hybrid DFT (HSE06) gives Ag2TiTeO6 (space group R3) a calculated least direct gap of 2.43 eV.
hybrid DFT (HSE06) gives cubic MgCr₂O₄ (space group Fd3̄m, #227) a calculated least direct gap of 4.77 eV. When MgCr2O4 (Fd-3m) is measured, the optical gap is 1.95 eV (nanostructure, diffuse reflectance).
r2SCANh gives monoclinic Sc₃MoN₄ (space group P2/c, #13) a calculated least direct gap of 1.45 eV, a density of 5.46 g/cm³ and an energy above competing phases of -15 meV/atom.
hybrid DFT (HSE06) predicts that cubic CsAlO₂ (space group Fd3̄m, #227) has a calculated least direct gap of 6.15 eV and a calculated band gap with spin-orbit coupling of 6.14 eV.